{"formula": "PdSn", "sg": "P21/m", "xc": "DFT (PBEsol)", "mean atomic volume [Å^3/atom]": 18.6, "expt.": "PdSn (Pnma): volume 18.74 Å³/atom (diffraction)"}
{"formula": "magnesium oxide", "xc": "rev-vdW-DF2", "density ρ [g/cm3]": 3.558, "mean distance to the closest neighbouring atom [angstrom]": 2.111, "lattice parameter a [angstrom]": 4.222, "mean distance between the magnesium site and the 4 closest atoms [angstrom]": 2.111, "expt.": "density 3.584 g/cm³ (X-ray diffraction), a = 4.211 Å (NaCl type)"}
{"formula": "cubic Pd3Sb", "sg": "Pm-3m, No. 221", "xc": "DFT (r2SCAN)", "density ρ [g/cm3]": 11.23, "mean distance to the closest neighbouring atom [angstrom]": 2.846, "lattice parameter a [angstrom]": 4.025, "mean distance between the palladium site and the 12 closest atoms [angstrom]": 2.846}
{"formula": "tetragonal Fr2PdH4", "sg": "I4/mmm, No. 139", "xc": "hybrid DFT (HSE06)", "density ρ [g/cm3]": 4.973, "mean distance to the closest neighbouring atom [angstrom]": 2.105, "lattice parameter a [angstrom]": 6.522, "unit-cell edge length c [angstrom]": 8.737, "mean distance between the palladium site and the 4 closest atoms [angstrom]": 1.650}
{"formula": "Ta3PdIr2", "sg": "P4/mmm", "xc": "optB88-vdW", "remark": "doubtful: it includes the strain energy of another functional's geometry", "formation energy from the elements [eV/atom]": -0.51}
{"formula": "orthorhombic WMoRuCo5", "sg": "Amm2, No. 38", "xc": "DFT (r2SCAN)", "average DOS within approximately ±0.4 eV of the Fermi level [states/eV per atom]": 0.842}
{"formula": "hexagonal Ga4Se3S", "sg": "P63mc, No. 186", "xc": "DFT (LDA)", "directionally averaged hole effective mass (harmonic mean) [m₀]": 0.276}
{"formula": "trigonal Co2Ga3", "sg": "P-3m1, No. 164", "case": "+1% [0001] uniaxial strain", "xc": "MS0", "average DOS within approximately ±0.2 eV of the Fermi level [states/eV per atom]": 0.823}
{"formula": "triclinic C12H8N2Te4", "sg": "P-1, No. 2", "case": "at p = 1 GPa", "xc": "r²SCAN+D3(BJ)", "lattice parameter a [angstrom]": 3.406, "b lattice parameter [angstrom]": 8.934, "unit-cell edge length c [angstrom]": 10.75, "density ρ [g/cm3]": 3.595, "mean distance to the closest neighbouring atom [angstrom]": 1.346, "minimum first-shell distance around Te [angstrom]": 1.718}
{"formula": "ScPtAgAl", "sg": "F-43m", "xc": "r²SCAN+D3(BJ)-ATM", "computed electronic band gap [eV]": 0.00}
{"formula": "trigonal Hg6S2SeTe3", "sg": "P3m1, No. 156", "xc": "DFT (r2SCAN)", "remark": "doubtful", "mean atomic volume [Å^3/atom]": 31.4}
{"formula": "tetragonal TmAgSe2", "sg": "P-421m, No. 113", "xc": "DFT (r2SCAN)", "mean atomic volume [Å^3/atom]": 24.2}
{"formula": "rhombohedral CaTiH6", "sg": "R-3, No. 148", "xc": "DFT (PBEsol)", "remark": "doubtful: the result may have an error that comes from the set-up or the analysis", "reflectivity R(λ = 589 nm) [%]": 10.55, "refractive index at 589 nm": 1.351, "absorption index k at 589 nm": 0.717}
{"formula": "orthorhombic K2SiAsP", "sg": "Ima2, No. 46", "xc": "LAK", "remark": "doubtful: it includes the strain energy of another functional's geometry", "formation energy from the elements [eV/atom]": -0.57}
{"formula": "RuRhNiCu", "sg": "Cmm2", "xc": "PET-OMat-S (machine-learned potential)", "mean atomic volume [Å^3/atom]": 13.0}
{"formula": "CdSc2CSn", "sg": "P4/mmm", "xc": "MACE-MPA-0 (machine-learned potential)", "shear modulus (VRH average) [GPa]": 55.32, "E_VRH [GPa]": 135.6, "elastic stiffness coefficient c11 [GPa]": 148.2, "elastic stiffness coefficient c12 [GPa]": 53.97, "elastic stiffness coefficient c13 [GPa]": 41.80, "elastic stiffness coefficient c33 [GPa]": 168.7}